Task: estimate the GGA-PBE result for ZrNb2WN4 in Cm.
Answer: volume 11.1 A^3/atom

Q: What does LDA give for CdHgTe2 in P4/mmm, No. 123?
A: The average DOS within approximately ±0.2 eV of the Fermi level is 0.463 states/eV per atom and the mean carrier speed at the Fermi energy is 7.179 10⁵ m/s.

Task: estimate the PET-OMAD-S+D3(BJ) (machine-learned potential) result for AlB7N8 in Fmm2.
Answer: volume 9.2 A^3/atom

Task: estimate the r²SCAN result for Hf2ZrTiN4 in C2/m, No. 12 (sheared by +1.5% between the [001] and [010] axes).
Answer: average DOS within approximately ±0.2 eV of the Fermi level 0.361 states/eV per atom, total energy per atom referenced to zero strain 1.349 meV atom⁻¹ and shearing stress (τ) 2.555 GPa

Q: What does GGA-PBEsol give for Y2Mn2O7 in Fd-3m, No. 227 (magnetic ordering: ferromagnetic)?
A: The lattice parameter a is 9.855 angstrom, the density ρ is 5.547 g/cm^3 and the nearest-neighbor distance averaged over all atoms is 1.967 angstrom.
Experiment gives Y2Mn2O7 (Fd-3m) a = 9.896 Å (powder, X-ray diffraction).

Task: estimate the PET-OMAD-S (machine-learned potential) result for In2B2PSb3 in P3m1, No. 156.
Answer: G_Hill 29.21 GPa, Young's modulus (Voigt–Reuss–Hill average) 76.26 GPa, elastic stiffness constant C11 93.59 GPa, elastic stiffness constant C12 37.30 GPa, elastic stiffness constant C13 48.90 GPa and elastic stiffness constant C33 149.3 GPa

Q: What does PET-OMat-S (machine-learned potential) give for half-Heusler YNiSb?
A: The formation enthalpy is -0.90 eV atom⁻¹.

Task: estimate the r²SCAN result for a sheet of GaSe (+1% biaxial strain in its plane).
Answer: electron affinity χ 3.79 eV